CrKAs (P4/nmm)
functional: DFT (LDA)
magnetization M: 0.00 Bohr magnetons per atom

hexagonal Laves phase Fe2Hf, under an applied pressure of 15 GPa
functional: RPBE
magnetization M: 0.96 Bohr magnetons per atom
experimental value: Fe2Hf (Fd-3m) at ambient pressure: net moment = 1.12 μB/atom (at 4.2 K)

CaFe3V4O12 (C2/m)
functional: PBE+U
magnetization M: 0.20 Bohr magnetons per atom

H4FeO2Cl2 (C2/m)
functional: rSCAN
remark: doubtful: it relaxed to a cell whose proportions differ from the given one's by over 8%
magnetization M: 0.44 Bohr magnetons per atom
experimental value: saturation moment per atom = 0.4722 μB (in a saturating field, 4 K, static-field magnetization)

B2 MnZn (Pm-3m)
functional: DFT-r2SCAN
remark: not the ground state
magnetization M: 1.90 Bohr magnetons per atom

Co2CaSrO5 (Pmmm), under biaxial strain of -2.4% in the (001) plane
functional: DFT-PBEsol
magnetization M: 0.55 Bohr magnetons per atom

CuNiCo2 (Pmm2), under biaxial strain of -2.4% in the (001) plane
functional: DFT-r2SCAN
magnetization M: 1.06 Bohr magnetons per atom

Mn3RuS8 (R-3)
functional: DFT-PBE
magnetization M: 0.25 Bohr magnetons per atom

ferrous sulfide (P-62c)
functional: rev-vdW-DF2
magnetization M: 0.33 Bohr magnetons per atom

MnCaLi3N3 (R-3)
functional: DFT-PBE
magnetization M: 0.00 Bohr magnetons per atom

FeCoB2 (I-4m2)
functional: DFT (LDA)
magnetization M: 0.36 Bohr magnetons per atom

MnCuO2 (P-1), under biaxial strain of -1.2% in the (100) plane
functional: DFT-PBEsol
magnetization M: 0.00 Bohr magnetons per atom

rhodochrosite (manganese(II) carbonate) (R-3c), ferromagnetic (10-10) planes stacked antiferromagnetically
functional: PBE+U
magnetization M: 0.00 Bohr magnetons per atom

lithium hexafluoromolybdate(IV) (P42/mnm), keeping the Li2CrF6 lattice
functional: DFT-PBEsol
magnetization M: 0.22 Bohr magnetons per atom

VLiNaF6 (P1)
functional: PBE+U
magnetization M: 0.11 Bohr magnetons per atom

HfVO4 (Cmmm), +0.75% uniaxial strain along [001]
functional: DFT-PBE
magnetization M: 0.17 Bohr magnetons per atom